r2SCAN gives In_Ag in fcc silver (1 out of 27) (remark: doubtful) a density of states within about 0.4 eV of the Fermi level of 0.307 states/eV per atom.

In experiments on Ce3TiSb5 (P63/mcm), the ordered moment is 2.15 μB (for Ce, the greatest amplitude in two coexisting magnetic phases, at 1.5 K, by neutron diffraction, on a powder). r2SCAN gives Ce3TiSb5 (space group P63/mcm) a density of states within about 0.4 eV of the Fermi level of 0.720 states/eV per atom, a spin polarisation near the Fermi level of 56.17 % and a largest spin moment on one atom of 0.968 μB.

HSE06 gives Sb substituting for Ir in NbIr3 (space group Pm-3m) (1 in 24) a density of states within about 0.4 eV of the Fermi level of 0.266 states/eV per atom.

PBEsol gives a neutral Te vacancy (site 1 of 2) in ScInTe2 (space group R3m) (28-atom cell) (remark: doubtful: the average over energy may be far from the value at the Fermi level itself, and can even change the other way) a density of states within about 0.4 eV of the Fermi level of 0.306 states/eV per atom.